At the DFT (PBEsol) level, the neutral O vacancy (5-fold site) in post-perovskite CaIrO$_{3}$ (30 atoms/cell) shows a largest displacement of a host atom of 0.118 angstrom.
At the DFT (PBE) level, a (110)-oriented surface of TiCoNiAl intermetallic (P4mm, no. 99) (slab thickness = 6.2 Å) (remark: doubtful: it includes the strain energy of another functional's geometry) shows a γ$_{surf}$ of 1.75 J/m2.
At the MACE-MPA-0 (machine-learned potential) level, a (10$\bar{1}$0)-oriented surface of titanium indium nitride Ti$_{2}$InN$_{3}$ (P$\bar{3}$m1, no. 164) (slab thickness = 8.0 Å) shows a γ$_{surf}$ of 1.23 J/m2.
At the DFT-LDA level, the (001) surface of MgC2 (I4/mmm) (11.2 Å film) (remark: doubtful: it includes the strain energy of another functional's geometry) shows a γ$_{surf}$ of 1.27 J/m2.
According to HSE06@PBE, the zinc chloride ZnCl$_{2}$ (R$\bar{3}$m, no. 166) has a calculated E$_{g}$ (direct) of 5.775 eV.
At the r2SCAN meta-GGA level, Ba$_{2}$SrCaZr$_{4}$O$_{12}$ (I4/mmm, no. 139) shows a formation energy from the elements of -3.59 eV per atom.
At the DFT (PBE) level, an Ag-on-Ni substitution in cobalt nickel silicide CoNi$_{3}$Si$_{8}$ (Pm$\bar{3}$m, no. 221) (substituted fraction x = 1/6) shows an electronic DOS in a window of about ±0.4 eV centered on the Fermi energy of 0.279 states/eV per atom.
According to MACE-MPA-0 (machine-learned potential), the (010) surface of Ti2N2O (Cc) (7.7 Å film) has a γ$_{surf}$ of 1.26 J/m2.
According to HSE06 hybrid DFT, a sheet of ZrSnS4 (P2/m) (2 layers) has an ionization potential of 7.18 eV.
According to DFT (PBEsol), neutral interstitial Li in W$_{2}$SSe$_{3}$ (P3m1, no. 156) (24-atom supercell, elemental reference states) (remark: doubtful: it includes the strain energy of another functional's geometry) has a formation energy of -0.09 eV.
At the DFT (PBE) level, a N-on-O substitution (2-fold site) in gold oxide Au$_{2}$O$_{3}$ (Fdd2, no. 43) (16.7% N substitution) (remark: doubtful) shows an a-axis lattice constant of 10.69 angstrom, a lattice constant b of 13.02 angstrom and a mean dopant–neighbour distance over the 2 closest atoms of 1.961 angstrom.
Measurements on bulk Ag2Se (P212121) find a band gap of 0.2 eV (polycrystal). According to LAK, a (100)-oriented surface of silver selenide Ag$_{2}$Se (Cmcm, no. 63) (slab thickness = 6.8 Å) has a calculated bandgap energy of 1.42 eV.
At the r2SCAN meta-GGA level, a neutral Ru-on-Pt antisite in Ru$_{2}$Pt intermetallic (R32, no. 155) (24 atoms/cell) shows an average outward breathing displacement of the defect's nearest neighbours of -0.026 angstrom and a largest displacement of a host atom of 0.034 angstrom.
At the DFT-LDA level, a Bi-on-W substitution (next to 6 Se) in W$_{2}$Se$_{3}$Te (P3m1, no. 156) (substituted fraction x = 1/8) (remark: doubtful: it includes the strain energy of another functional's geometry) shows a substitutional energy of 4.42 eV.
At the DFT (PBE) level, Sb substituting for S in InAlS3 (R3c) (1 in 18) shows a substitutional energy of 2.52 eV.
According to vdW-DF-cx, the scandium aluminum indium nitride Sc$_{2}$Al$_{3}$InN$_{6}$ (Cm, no. 8) has a CBM effective mass of 0.55 m0.